{"formula": "Ag2GeS3", "sg": "Cmc21", "xc": "RPBE", "unit-cell parameter a [Å]": 12.208, "cell length b [Å]": 7.179, "cell length c [Å]": 6.624, "lab value": "a = 11.791, b = 7.079, c = 6.344 Å (diffraction, on the paper's own axes)"}
{"formula": "orthorhombic CeTe3", "sg": "Cmcm", "xc": "HSE06+D3", "unit-cell parameter a [Å]": 4.289, "cell length b [Å]": 25.428, "cell length c [Å]": 4.291, "lab value": "b = 26.02 Å (single crystal, X-ray diffraction, on the paper's own axes)"}
{"formula": "orthorhombic CaGa2O4", "sg": "Pna21", "xc": "r²SCAN+D4", "unit-cell parameter a [Å]": 10.306, "cell length b [Å]": 7.681, "cell length c [Å]": 9.099, "lab value": "a = 10.189, b = 7.725, c = 9.032 Å (diffraction, on the paper's own axes)"}
{"formula": "phenakite-type Li2BeF4", "xc": "r²SCANh", "unit-cell parameter a [Å]": 13.232, "cell length c [Å]": 8.839, "lab value": "a = 13.29, c = 8.91 Å (diffraction)"}
{"formula": "Sr2YbNbO6", "sg": "P21/c", "xc": "DFT-PBEsol", "unit-cell parameter a [Å]": 5.753, "cell length b [Å]": 5.823, "cell length c [Å]": 9.954, "interaxial angle β [degrees]": 125.08, "lab value": "a = 5.79, b = 5.817 Å (295 K, neutron powder diffraction, on the paper's own axes)"}
{"formula": "tetragonal Mn3Ta2O8", "sg": "I41/a", "xc": "revTPSS", "unit-cell parameter a [Å]": 11.231, "cell length c [Å]": 9.792, "lab value": "a = 11.273 Å (tetragonal anion-deficient fluorite-related, 300 K, powder neutron diffraction)"}
{"formula": "ZrI3", "sg": "Pmmn", "xc": "r²SCAN-L", "unit-cell parameter a [Å]": 6.682, "cell length b [Å]": 13.088, "cell length c [Å]": 7.565, "lab value": "a = 6.679, b = 12.594, c = 7.292 Å (293 K, diffraction, on the paper's own axes)"}
{"formula": "monoclinic CrCl3", "xc": "r²SCANh", "unit-cell parameter a [Å]": 6.008, "cell length b [Å]": 10.402, "cell length c [Å]": 6.329, "interaxial angle β [degrees]": 107.74, "lab value": "a = 5.967, b = 10.332, c = 6.131 Å (single crystal, 293 K, single-crystal X-ray diffraction, on the paper's own axes)"}
{"formula": "B1 PrAs", "xc": "r²SCAN-L", "unit-cell parameter a [Å]": 6.089, "lab value": "a = 6.01 Å (NaCl type, 298 K)"}
{"formula": "tetragonal EuVO4", "sg": "I41/amd", "xc": "DFT-HSE06", "unit-cell parameter a [Å]": 7.244, "cell length c [Å]": 6.340, "lab value": "a = 7.19, c = 6.33 Å (ZrSiO4 type)"}
{"formula": "hexagonal Hg3AsS4Cl", "sg": "P63mc", "xc": "LAK", "unit-cell parameter a [Å]": 7.657, "cell length c [Å]": 9.343, "lab value": "a = 7.451, c = 9.003 Å (hexagonal)"}
{"formula": "orthorhombic ZnSeO3", "sg": "Pbca", "xc": "r²SCAN+D3", "unit-cell parameter a [Å]": 6.183, "cell length b [Å]": 11.991, "cell length c [Å]": 7.127, "lab value": "a = 6.225, b = 11.976, c = 7.188 Å (diffraction, on the paper's own axes)"}
{"formula": "orthorhombic Ba4B11O20F", "sg": "Cmc21", "xc": "HSEsol", "unit-cell parameter a [Å]": 18.734, "cell length b [Å]": 10.640, "cell length c [Å]": 8.581, "lab value": "a = 18.811, b = 10.715, c = 8.603 Å (296 K, diffraction, on the paper's own axes)"}
{"formula": "rock salt PbTe", "xc": "DFT (LDA)", "unit-cell parameter a [Å]": 6.380, "lab value": "a = 6.461 Å (single crystal, undoped)"}
{"formula": "olivine Cd2GeO4", "xc": "BEEF-vdW", "unit-cell parameter a [Å]": 11.420, "cell length b [Å]": 6.721, "cell length c [Å]": 5.305, "lab value": "a = 11.12, b = 6.57, c = 5.19 Å (diffraction, on the paper's own axes)"}
{"formula": "Heusler Rh2CuSn", "sg": "Fm-3m", "xc": "r²SCANh", "unit-cell parameter a [Å]": 6.135, "lab value": "a = 6.146 Å (L21 Heusler, powder, 298 K)"}
{"formula": "fcc Al", "xc": "revPBE", "unit-cell parameter a [Å]": 4.060, "lab value": "a = 4.049 Å (fcc, powder XRD)"}
{"formula": "Fe3Si", "sg": "Fm-3m", "xc": "BEEF-vdW", "unit-cell parameter a [Å]": 5.623, "lab value": "a = 5.64 Å"}
{"formula": "orthorhombic BaZnOS", "sg": "Cmcm", "xc": "rVV10", "unit-cell parameter a [Å]": 3.971, "cell length b [Å]": 13.050, "cell length c [Å]": 6.169, "lab value": "a = 3.962, b = 12.854, c = 6.117 Å (240 K, diffraction, on the paper's own axes)"}
{"formula": "monoclinic CuNb3O8", "sg": "P21/c", "xc": "optB88-vdW", "unit-cell parameter a [Å]": 7.552, "cell length b [Å]": 5.085, "cell length c [Å]": 15.354, "interaxial angle β [degrees]": 107.20, "lab value": "a = 7.536 Å (powder X-ray diffraction, on the paper's own axes)"}
{"formula": "normal spinel ZnFe2O4", "xc": "LAK", "unit-cell parameter a [Å]": 8.512, "lab value": "a = 8.44 Å (spinel, 298 K, furnace reacted at 800 C, slightly off stoichiometry, about 5% unreacted oxides, powder X-ray diffraction)"}
{"formula": "chalcopyrite AgFeSe2", "xc": "vdW-DF3-opt2", "unit-cell parameter a [Å]": 5.862, "cell length c [Å]": 10.856}
{"formula": "tetragonal MnSn2", "sg": "I4/mcm", "xc": "DFT (LDA)", "unit-cell parameter a [Å]": 6.409, "cell length c [Å]": 5.274, "lab value": "a = 6.65, c = 5.43 Å (CuAl2 type (C16))"}
{"formula": "orpiment (As2S3)", "xc": "r²SCAN0", "unit-cell parameter a [Å]": 4.543, "cell length b [Å]": 10.191, "cell length c [Å]": 12.092, "interaxial angle β [degrees]": 111.65, "lab value": "a = 4.22, b = 9.57, c = 11.46 Å (monoclinic layered orpiment, powder XRD, on the paper's own axes)"}
{"formula": "K2Cd(CN)4", "sg": "Fd-3m", "xc": "vdW-DF2", "unit-cell parameter a [Å]": 13.005, "lab value": "a = 12.87 Å (H1_1 (spinel type), diffraction)"}
{"formula": "rhombohedral TiF3", "sg": "R-3c", "xc": "r²SCAN+rVV10", "unit-cell parameter a [Å]": 5.070, "cell length c [Å]": 13.992, "lab value": "a = 5.44, c = 13.61 Å (VF3 type)"}
{"formula": "alpha-Mg2SiO4", "xc": "r²SCAN+D3", "unit-cell parameter a [Å]": 10.126, "cell length b [Å]": 5.948, "cell length c [Å]": 4.738, "lab value": "a = 10.187, b = 5.977, c = 4.75 Å (298 K, diffraction, on the paper's own axes)"}
{"formula": "CsYCdSe3", "sg": "Cmcm", "xc": "DFT-PBEsol", "unit-cell parameter a [Å]": 4.219, "cell length b [Å]": 15.847, "cell length c [Å]": 10.973, "lab value": "a = 4.239, b = 15.819, c = 11.064 Å (153 K, diffraction, on the paper's own axes)"}
{"formula": "cubic Fe2MnGa", "sg": "Fm-3m", "xc": "vdW-DF2", "unit-cell parameter a [Å]": 5.809}
{"formula": "chalcopyrite CuAlSe2", "sg": "I-42d", "xc": "vdW-DF3-opt2", "unit-cell parameter a [Å]": 5.611, "cell length c [Å]": 11.084, "lab value": "a = 5.617, c = 10.92 Å (chalcopyrite, 298 K)"}
{"formula": "kesterite Cu2ZnGeS4", "sg": "I-4", "xc": "DFT-PBEsol", "unit-cell parameter a [Å]": 5.267, "cell length c [Å]": 10.481, "lab value": "a = 5.342, c = 10.51 Å (X-ray diffraction)"}
{"formula": "Gd2O3", "sg": "Ia-3", "xc": "optB86b-vdW", "unit-cell parameter a [Å]": 10.790, "lab value": "a = 10.79 Å"}